When Ti$_2$PtNiSi$_2$ in R3m is calculated with mBEEF, the average volume per atom is 15.3 Å^3/atom. We ran MACE-MPA-0+D3(BJ) (machine-learned potential) on C$_6$H$_{16}$Cu$_2$N$_2$O$_{12}$ in P-1 (at a pressure of 0.5 GPa) and found that its average volume per atom is 9.4 Å^3/atom. When C6H16Cu2N2O12 (P-1) at ambient pressure is measured, the volume is 9.22 Å³/atom (293 K, diffraction). When Ni$_3$Sn$_4$ in C2/m (+4.5% [001]/[010] shear strain) is calculated with HSE06, the calculated band gap is 0.00 eV. Experimentally, unstrained Ni3Sn4 (C2/m) has a band gap of 0 eV (metallic, no gap). When Ag$_8$Al in I4/mmm is calculated with PBEsol, the incompressibility is 120 GPa. We ran rSCAN on TiTaWCo in F-43m and found that its average volume per atom is 14.9 Å^3/atom. We ran rev-vdW-DF2 on B$_2$S$_2$O$_9$ in C2 (remark: doubtful) and found that its direction-averaged hole mass m$_h$ (harmonic mean) is 2.817 m_0. We ran SG4 on V6WFe in Amm2 (+0.5% biaxial strain in the (001) plane) and found that its DOS near E$_F$ (about ±0.2 eV) is 1.083 states/eV per atom. When NbSiC2 in Pmc21 is calculated with r²SCAN, the E$_f$ is -0.02 eV per atom. We ran PET-OMAD-S (machine-learned potential) on Ga$_3$Y$_4$BN$_8$ in P3m1 and found that its average volume per atom is 14.0 Å^3/atom. We ran HSE06 on Cs$_2$GeClBr$_3$ in Immm and found that its average volume per atom is 38.3 Å^3/atom. When Al2B2N3As in Imm2 is calculated with rev-vdW-DF2, the average volume per atom is 12.2 Å^3/atom. We ran r²SCAN on Hf$_2$WSe$_3$Te$_3$ in P3m1 (remark: doubtful: it includes the strain energy of another functional's geometry) and found that its E$_f$ is -0.88 eV per atom. We ran HSE06 on Cd3HgTe4 in Fmm2 (-0.75% uniaxial strain along [110]) and found that its calculated smallest direct gap is 1.057 eV and its direction-averaged hole mass m$_h$ (harmonic mean) is 0.195 m_0. In the lab, Cd0.75Hg0.25Te (alloy, F-43m) shows an optical gap of 1.15 eV (film, electrodeposited as x = 0.72, annealed at 300 C with Hg loss, optical absorption). When Ca4CoSe5 in R-3m is calculated with HSE06, the maximum atom-resolved spin moment is 2.623 μ_B. We ran MACE-MPA-0+D3(BJ) (machine-learned potential) on orthorhombic CaTiO3 in Pnma and found that its shear modulus (VRH average) is 103.5 GPa, its Young's modulus (Voigt–Reuss–Hill average) is 261.6 GPa, its Poisson's ratio from the Hill-averaged bulk and shear moduli is 0.264, its longitudinal sound speed in the polycrystalline material is 8.950 km/s, its polycrystalline transverse sound velocity is 5.071 km/s and its Θ$_D$ (elastic) is 750.0 K. Experiment gives it a shear modulus of 104 GPa (perovskite, isotropic aggregate), a Poisson's ratio of 0.25 (perovskite), a longitudinal speed of sound of 8.84 km/s (orthorhombic, polycrystal), a transverse speed of sound of 5.07 km/s (perovskite, isotropic aggregate value) and a Debye temperature of 750 K (perovskite, from elastic constants, from room-temperature mean sound velocity). When stannite copper cadmium germanium selenide in I-42m (-2.4% strain applied along the [110] axis) is calculated with MACE-MPA-0 (machine-learned potential), the average volume per atom is 23.8 Å^3/atom. We ran GLLB-SC on C18H16N4O2 in P-1 (at 4 GPa) and found that its calculated smallest direct gap is 2.311 eV. When TaTiCo3Cu in R3m is calculated with PET-OMat-S (machine-learned potential), the average volume per atom is 12.7 Å^3/atom. When AuRh7 in Fm-3m (+2.4% uniaxial strain along [110]) is calculated with LDA, the DOS near E$_F$ (about ±0.2 eV) is 1.714 states/eV per atom. We ran PBEsol on MgBe7S5Se3 in P3m1 and found that its average volume per atom is 16.2 Å^3/atom. We ran HSE06 on Lu3ScGe4 in Cm and found that its DOS near E$_F$ (about ±0.2 eV) is 0.369 states/eV per atom. When Ti$_2$Si$_2$O$_7$ in C2/m is calculated with MACE-MPA-0 (machine-learned potential), the average volume per atom is 11.3 Å^3/atom. We ran HSE06 on Cd$_2$Si$_2$PAs$_3$ in P1 (P1 ordered phase, 58% dissimilar pairs) (remark: doubtful: it includes the strain energy of another functional's geometry) and found that its energy relative to the C2 ordering is 115.3 meV/atom. We ran MACE-MPA-0+D3(BJ) (machine-learned potential) on trigonal selenium in P3$_1$21 (+1.5% strain applied along the [11-20] axis) and found that its lowest q = 0 optical phonon frequency ν$_{opt}$ (minus sign if imaginary) is 83.31 cm-1. When GaAl$_3$N$_3$As in P3m1 is calculated with HSE06, the DOS near E$_F$ (about ±0.2 eV) is 0.042 states/eV per atom. We ran PBEsol on FeTi$_2$Te$_4$ in C2/m (in the FeCr$_2$Te$_4$ lattice) and found that its mean nearest-neighbor separation is 2.616 Å and its mean distance between the titanium site and the 7 closest atoms is 2.737 Å. When digallium pentatelluride in C2/c is calculated with rVV10, the mean distance between the gallium site and the 4 closest atoms is 2.717 Å. When Mo$_2$TaVSe$_8$ in Pmm2 is calculated with r2SCAN+D3(BJ), the E$_f$ is -0.79 eV per atom. When Cu$_7$Cd in Fm-3m (at a pressure of 20 GPa) is calculated with PBEsol, the calculated band gap is 0.00 eV. When Ti$_8$Cr in I4/mmm is calculated with HSE06, the DOS near E$_F$ (about ±0.2 eV) is 1.054 states/eV per atom. When SrNi$_2$Ga$_2$ in Fddd is calculated with MACE-MPA-0 (machine-learned potential), the average volume per atom is 19.3 Å^3/atom. We ran optB88-vdW on NbPtS$_2$Se$_2$ in Cm (remark: doubtful: it includes the strain energy of another functional's geometry) and found that its E$_f$ is -0.70 eV per atom.